zirconium (Fm-3m), (110) facet, film 14.2 angstroms in thickness by HISS → calculated energy band gap 0.00 eV [measured: bulk Zr (P63/mmc): band gap = 0 eV (a metal, no gap)]
Nb4V3C2N5 (Imm2), Ta substituting for Nb (site 3 of 4), 12.5% Ta by PBEsol → unit-cell parameter a 3.031 Å, cell length b 4.302 Å, c-axis lattice parameter 21.18 Å, average distance from the impurity site to the 6 nearest atoms 2.149 Å, ΔV<sub>atom</sub>/V<sub>atom</sub> 0.000 %
Sr<sub>2</sub>Ir<sub>4</sub>ZnSn<sub>3</sub> (P-4m2), V<sub>Sr</sub> (q = 0), 30-atom host supercell, chemical potentials taken from the elemental phases by r²SCAN+SOC (remark: doubtful: it includes the strain energy of another functional's geometry) → ΔE<sub>f</sub> 3.83 eV
HfSi<sub>2</sub>C<sub>3</sub> (Imm2), La<sub>Hf</sub>, 1 out of 9 by HSE06 → calculated largest spacing between adjacent energy levels near the Fermi level 0.382 eV, calculated E<sub>LUMO</sub> − E<sub>HOMO</sub> 0.000 eV